Computed values

SnGeSiN4 (space group P21/m) was studied in PET-OMat-S (machine-learned potential), where its cell volume per atom equals 13 Å³ per atom.
hexagonal TiMo3C4 (space group P-6m2) was studied in GGA-PBEsol, where its cell volume per atom equals 10 Å³ per atom.
HfTiO4 (space group Pmn21) was studied in MACE-MPA-0 (machine-learned potential), where its cell volume per atom equals 19 Å³ per atom.
tetragonal LaYN2 (space group P4/mmm) was studied in r²SCAN, where its cell volume per atom equals 17 Å³ per atom.
Within r²SCAN, Ga3PAs2 (space group Imm2) is found to have a cell volume per atom of 22 Å³ per atom.
Within MEAM (force field), rhombohedral NiPd (space group R-3m) is found to have a cell volume per atom of 13 Å³ per atom.
Within MACE-MPA-0 (machine-learned potential), monoclinic ordered Sn0.5Si0.5O2 (space group C2) is found to have a cell volume per atom of 19 Å³ per atom.
Ba2ZrSnO6 (space group P4/mmm) was studied in SevenNet-0 (machine-learned potential), where its cell volume per atom equals 15 Å³ per atom.
Within GGA-PBEsol, orthorhombic ordered AlP0.2Sb0.8 (space group Imm2) is found to have a cell volume per atom of 27 Å³ per atom.
Within EAM (force field), 4H-Au (space group P63/mmc) is found to have a cell volume per atom of 17 Å³ per atom. Measurements on Au (Fm-3m) find a volume of 16.96 Å³/atom (diffraction).
smithsonite (ZnCO3) (space group R-3c) was studied in GGA-PBEsol, where its cell volume per atom equals 9 Å³ per atom. In the lab, it shows a volume of 9.39 Å³/atom (diffraction).
Within PET-OMat-S (machine-learned potential), tetragonal ordered PbS0.5Se0.5 (space group P4/nmm) is found to have a cell volume per atom of 29 Å³ per atom.